DFT-PBEsol predicts that zincblende Si0.5Ge0.5 has a shear modulus (Hill average) of 56.32 GPa, a Young's modulus (Hill average) of 137.4 GPa, an energy relative to the I-4m2 structure of 9.70 meV/atom, a Poisson's ratio (Hill average) of 0.220 and a Vickers hardness (empirical estimate) of 8.504 GPa.
PET-OMat-S+D3(BJ) (machine-learned potential) predicts that ScBiSe2Te (R3m) has a shear modulus (Hill average) of 28.46 GPa, a Young's modulus (Hill average) of 71.50 GPa, an elastic constant C11 of 86.84 GPa, an elastic constant C12 of 25.85 GPa, an elastic constant C13 of 32.75 GPa and an elastic constant C33 of 83.07 GPa.
PET-MAD-S 1.6 (machine-learned potential) gives InAl2Bi3 (P3m1) a shear modulus (Hill average) of 22.58 GPa, a Young's modulus (Hill average) of 57.50 GPa, an elastic constant C11 of 77.59 GPa, an elastic constant C12 of 27.29 GPa, an elastic constant C13 of 21.92 GPa and an elastic constant C33 of 82.82 GPa.
SevenNet-l3i5+D3(BJ) (machine-learned potential) predicts that lead cadmium iodide (Pb2CdI6) (P3m1) has a shear modulus (Hill average) of 5.42 GPa, a Young's modulus (Hill average) of 14.35 GPa, an elastic constant C11 of 25.51 GPa, an elastic constant C12 of 12.89 GPa, an elastic constant C13 of 7.83 GPa and an elastic constant C33 of 18.21 GPa.
AM05 gives calcium boride (CaB6) (Pm-3m) (constrained to the LaB6 lattice) a shear modulus (Hill average) of 84.35 GPa, a Young's modulus (Hill average) of 213.7 GPa, an elastic constant C11 of 440.5 GPa, an elastic constant C12 of 8.82 GPa, an elastic constant C44 of 39.49 GPa and a Poisson's ratio (Hill average) of 0.267. In the lab, unstrained CaB6 (CaB6 type, Pm-3m) shows a Young's modulus of 452 GPa.
DFT (r2SCAN) predicts that zinc-blende CdTe (F-43m) (on the lattice of HgTe) has a shear modulus (Hill average) of 14.16 GPa, a Young's modulus (Hill average) of 37.88 GPa, an elastic constant C11 of 50.34 GPa, an elastic constant C12 of 33.29 GPa and an elastic constant C44 of 19.88 GPa. When unstrained CdTe (F-43m) is measured, the shear modulus is 13.9 GPa (polycrystal), the Young's modulus is 36.5 GPa (polycrystal, 298 K, hot-pressed) and the C12 is 36.9 GPa (300 K). When unstrained CdTe (cubic, F-43m) is measured, the C11 is 53.5 GPa and the C44 is 20.4 GPa.
CHGNet 0.3.0 (machine-learned potential) gives iridium (Ir) a shear modulus (Hill average) of 76.33 GPa, a Young's modulus (Hill average) of 213.5 GPa, an elastic constant C11 of 432.4 GPa, an elastic constant C12 of 309.7 GPa, an elastic constant C44 of 88.32 GPa and a Poisson's ratio (Hill average) of 0.399. Experimentally, it has a shear modulus of 210 GPa (fcc, 293 K), a Young's modulus of 517 GPa (polycrystal, annealed), a C11 of 580 GPa (single crystal, 300 K), a C12 of 242 GPa (single crystal, 300 K), a C44 of 256 GPa (single crystal, 300 K) and a Poisson's ratio of 0.26.
PET-OMat-S (machine-learned potential) gives PtCo2Si6 (Immm) a shear modulus (Hill average) of 46.90 GPa, a Young's modulus (Hill average) of 128.6 GPa, a Poisson's ratio (Hill average) of 0.371, a longitudinal speed of sound in a polycrystal of 5.985 km/s, a transverse speed of sound in a polycrystal of 2.708 km/s and an elastic Debye temperature of 378.2 K.
PET-OMat-S (machine-learned potential) gives Ni4SiPd3 (Pm) a shear modulus (Hill average) of 40.24 GPa, a Young's modulus (Hill average) of 112.3 GPa, a Poisson's ratio (Hill average) of 0.395, a longitudinal speed of sound in a polycrystal of 4.921 km/s, a transverse speed of sound in a polycrystal of 2.051 km/s and an elastic Debye temperature of 296.6 K.
DFT-PBE gives ordered In0.5Ga0.5Sb (P3m1) (remark: doubtful) a shear modulus (Hill average) of 22.39 GPa, a Young's modulus (Hill average) of 56.49 GPa, an elastic constant C11 of 71.16 GPa, an elastic constant C12 of 26.01 GPa, an elastic constant C13 of 18.70 GPa and an elastic constant C33 of 86.15 GPa.
optB88-vdW predicts that 1T-HfSe2 (P-3m1) has a shear modulus (Hill average) of 23.97 GPa, a Young's modulus (Hill average) of 59.09 GPa, an elastic constant C11 of 126.3 GPa, an elastic constant C12 of 26.47 GPa and an elastic constant C13 of 10.62 GPa.
DFT-PBE gives ordered Sc0.25Al0.75N (Pm-3m) a shear modulus (Hill average) of 183.2 GPa, a Young's modulus (Hill average) of 433.8 GPa, an elastic constant C11 of 393.8 GPa, an elastic constant C12 of 146.3 GPa and an elastic constant C44 of 238.2 GPa.
PET-OMat-S (machine-learned potential) gives In7GaPSb7 (Cm) a shear modulus (Hill average) of 20.57 GPa and a Young's modulus (Hill average) of 52.47 GPa.
PET-OMAD-S (machine-learned potential) predicts that beta-trisilicon tetranitride (P6_3/m) has a shear modulus (Hill average) of 107.5 GPa, a Young's modulus (Hill average) of 280.1 GPa, an elastic constant C11 of 395.0 GPa, an elastic constant C12 of 186.8 GPa, an elastic constant C13 of 116.7 GPa and an elastic constant C33 of 496.3 GPa. Experiment gives it a shear modulus of 123 GPa (β), a Young's modulus of 304 GPa (β, ceramic, sintered), a C11 of 433 GPa (single crystal, Brillouin scattering), a C12 of 195 GPa (single crystal, Brillouin scattering), a C13 of 120 GPa (β, whiskers) and a C33 of 600 GPa (β, whiskers).
rigid-ion Morse (force field) gives ordered Mg0.5Zn0.5O (P3m1) a shear modulus (Hill average) of 34.33 GPa, a Young's modulus (Hill average) of 94.85 GPa, an energy relative to the P-4m2 structure of -21.08 meV/atom, a Poisson's ratio (Hill average) of 0.382, a longitudinal speed of sound in a polycrystal of 6.483 km/s and a transverse speed of sound in a polycrystal of 2.837 km/s.
PET-OMat-S (machine-learned potential) predicts that ordered Sc0.875Ga0.125N (P2/m) has a shear modulus (Hill average) of 132.0 GPa, a Young's modulus (Hill average) of 322.6 GPa, a Poisson's ratio (Hill average) of 0.222, a longitudinal speed of sound in a polycrystal of 9.021 km/s, a transverse speed of sound in a polycrystal of 5.391 km/s and an elastic Debye temperature of 790.5 K.